Calculated properties

Calculations on AsSe$_{2}$ [R$\bar{3}$m, #166] with HSE12s yield a computed VBM–CBM gap of 0.00 eV.
Measurements on unstrained C18H10Cl2O2S2 (P-1) find an optical gap of 2.08 eV (295 K, optical spectroscopy). Calculations on C$_{18}$H$_{10}$Cl$_{2}$O$_{2}$S$_{2}$ [P$\bar{1}$, #2] (-1.2% uniaxial strain along [100]) with HISS yield a computed VBM–CBM gap of 2.24 eV.
Calculations on Ge$_{2}$SeTe [Cm, #8] (-1.5% biaxial strain in the (001) plane) with QSGW yield a computed VBM–CBM gap of 0.61 eV.
Calculations on MnCo$_{4}$Ni$_{4}$ [I4/mmm, #139] with r²SCAN yield a computed VBM–CBM gap of 0.00 eV.
Experimentally, Sn (α, Fd-3m) has a band gap of 0.0 eV (0 K). With vdW-DF2, we obtain for Sn [C2/m, #12] a computed VBM–CBM gap of 0.00 eV.
In experiments on Sr2CrO4 (I4/mmm), the band gap is 0.3 eV (film, in-plane optical conductivity). Calculations on α-Sr$_{2}$CrO$_{4}$ [I4/mmm, #139] (spins parallel) with BLYP yield a computed VBM–CBM gap of 0.00 eV.
Calculations on Sr$_{2}$ZrHfO$_{6}$ [C2/m, #12] with optB88-vdW yield a computed VBM–CBM gap of 3.84 eV.
Calculations on Ag$_{2}$AlGaO$_{4}$ [C2/m, #12] with r2SCAN0 yield a computed VBM–CBM gap of 3.52 eV.
With HSE, we obtain for ScAlPAs [Cm] a computed VBM–CBM gap of 0.74 eV.
With HSE, we obtain for VNiSi [P63/mmc] a computed VBM–CBM gap of 0.00 eV.
Measurements on YSi2 (phase not stated) find a band gap of 0 eV (metallic, no gap). Calculations on YSi$_{2}$ [P6/mmm, #191] with r2SCAN-L yield a computed VBM–CBM gap of 0.00 eV.
With PBEsol+DMFT, we obtain for HfTiZr$_{2}$O$_{2}$ [P1, #1] (at 3 GPa) a computed VBM–CBM gap of 0.00 eV.
With HSE03, we obtain for KAgHgS2 [P-1] a computed VBM–CBM gap of 1.11 eV.
Calculations on Pd$_{2}$B [I4/mcm, #140] (on the lattice of Co2B) with MS-B86bl yield a computed VBM–CBM gap of 0.00 eV.
Calculations on TiZr$_{2}$Cu [P4mm, #99] with LAK yield a computed VBM–CBM gap of 0.00 eV.
With HSE, we obtain for Ba$_{4}$Ge$_{2}$N$_{4}$Br$_{2}$ICl [P1, #1] a computed VBM–CBM gap of 3.93 eV.